First-principles data

AgNi2AlO4 (space group I-42m, no. 121), biaxial ε_∥ = +2.4%, (110) plane / r²SCAN / largest spin moment on one atom: 1.633 μB / mean in-plane stress, positive in tension: -0.794 GPa
Cu2HgSiSTe2Se (space group Cm, no. 8) / HSE / volume: 24.8 Å³/atom
K4ZnSb2 (space group R-3m, no. 166), biaxial ε_∥ = +1%, (10-10) plane / HSE / theoretical band gap: 1.41 eV
HfPdCoSi2 (space group I-4m2, no. 119) / HSE / density of states within about 0.2 eV of the Fermi level: 0.432 states/eV per atom
Ca2PtN2 (space group I4/mmm, no. 139) / SevenNet-l3i5 (machine-learned potential) / lowest optical phonon at the zone centre (negative if imaginary): 123.9 cm⁻¹
KTlSn2Br6 (space group R3, no. 146) / PBEsol+SOC / theoretical band gap: 1.05 eV
MnP-type nickel germanide, biaxial ε_∥ = -0.8%, (010) plane / GGA-PBEsol (remark: without LO-TO splitting) / highest zone-center phonon frequency: 284 cm-1
HfNi2Si2 (space group I4/mmm, no. 139) / MS-B86bl / theoretical band gap: 0.00 eV
PdSbAs (space group Pmn21, no. 31) / HSE / volume: 21.0 Å³/atom
LaAuGa6 (space group P4/mmm, no. 123), biaxial ε_∥ = -1%, (100) plane / r²SCAN / volume: 19.5 Å³/atom
KPd2H (space group Fd-3m, no. 227) / MACE-MPA-0 (machine-learned potential) / longitudinal speed of sound in a polycrystal: 3.749 km/s / transverse speed of sound in a polycrystal: 1.676 km/s / elastic Debye temperature: 215.8 K
SiGe (space group P-6m2, no. 187), +3.6% shear deformation between [0001] and [11-20] / PET-OMat-S (machine-learned potential) (remark: without LO-TO splitting) / highest zone-center phonon frequency: 447 cm-1; vs expt.: Si0.5Ge0.5 (diamond-type random alloy, Fd-3m): highest zone-centre phonon = 490 cm⁻¹ (film, 300 K, Raman scattering)
HfNb2N (space group P4/nmm) / GGA-PBEsol (remark: without LO-TO splitting) / highest zone-center phonon frequency: 556 cm-1
Ta3NbC2N2 (space group Pmm2, no. 25) / r²SCAN / volume: 11.1 Å³/atom
InAl2PSb2 (space group P3m1) / PET-MAD-S 1.6 (machine-learned potential) / elastic constant C44: 25.61 GPa / Poisson's ratio (Hill average): 0.289 / Vickers hardness (empirical estimate): 4.085 GPa / longitudinal speed of sound in a polycrystal: 4.563 km/s / transverse speed of sound in a polycrystal: 2.486 km/s / elastic Debye temperature: 271.8 K
W2MoSi2C5 (space group P3m1) / PBEsol+DMFT / largest lasting moment of a d shell in the paramagnet: 0.199 μB / largest instantaneous moment of a d shell: 1.740 μB / mass enhancement of the quasiparticles: 1.081
TiIr4Al3 (space group I4/mmm, no. 139) / r²SCAN / lowest optical phonon at the zone centre (negative if imaginary): 83.65 cm⁻¹
Hf2MoIn (space group P4/mmm, no. 123) / WC / elastic constant C13: 104.5 GPa / elastic constant C33: 154.1 GPa / elastic constant C44: 65.03 GPa / Poisson's ratio (Hill average): 0.315 / longitudinal speed of sound in a polycrystal: 4.165 km/s / transverse speed of sound in a polycrystal: 2.166 km/s
BeZn3S4 (space group R3m, no. 160), +1.6% uniaxial strain parallel to [1-100] / r²SCAN / static dielectric constant: 8.5
Z-phase TaCrN (space group P4/nmm), -0.5% biaxial strain in the (100) plane / HSE / density of states within about 0.2 eV of the Fermi level: 0.269 states/eV per atom / energy relative to the unstrained cell: 1.068 meV/atom / mean in-plane stress, positive in tension: -3.221 GPa
YRu2Zn2C (space group P4/mmm, no. 123) / HSE / bulk modulus: 170 GPa
CaGeTe2 (space group R-3m, no. 166) / LDA / volume: 27.9 Å³/atom
In2Al2PSb3 (space group R3m) / r2SCAN+rVV10 (remark: doubtful: the gap is so narrow that the bands may be crossed or inverted) / theoretical smallest direct gap: 0.026 eV
anhydrous copper nitroprusside (FeCuC5N6O), biaxial ε_∥ = -2.4%, (001) plane / r²SCAN / volume: 18.8 Å³/atom
Ba2N (space group P4/nmm) / vdW-DF2 / density of states within about 0.2 eV of the Fermi level: 0.590 states/eV per atom
LaYMo2N6 (space group Pm, no. 6) / HSE (remark: doubtful: the cell and its end members may not have kept one structure) / energy of mixing from YMoN3 and LaMoN3 in the P21/m structure: 17.46 meV/atom
TiMn2Ga (space group Fm-3m), on the lattice of WMn2Ga / r²SCAN (remark: doubtful) / theoretical band gap: 0.00 eV
CaGeF4 (space group Amm2, no. 38) / GGA-PBEsol (remark: without LO-TO splitting) / highest zone-center phonon frequency: 380 cm-1
rhombohedral tungsten disulfide, biaxial ε_∥ = +4.5%, (0001) plane / r2SCAN+D3(BJ) / energy relative to the unstrained cell: 64.56 meV/atom / mean in-plane stress, positive in tension: 12.10 GPa
Ta2NbWRu2 (space group Cmmm, no. 65) / HSE / formation energy: -0.42 eV/atom
Ti2V3Pd (space group R-3m) / r²SCAN / density: 6.587 g/cm³ / mean distance to the nearest neighbour: 2.613 Å / lattice constant a: 4.902 Å / lattice constant c: 12.90 Å / mean distance from the Pd site to its 6 nearest neighbours: 2.574 Å
MgCd3S3Se (space group P3m1, no. 156), biaxial ε_∥ = +2.4%, (0001) plane / GGA-PBEsol (remark: without LO-TO splitting) / highest zone-center phonon frequency: 303 cm-1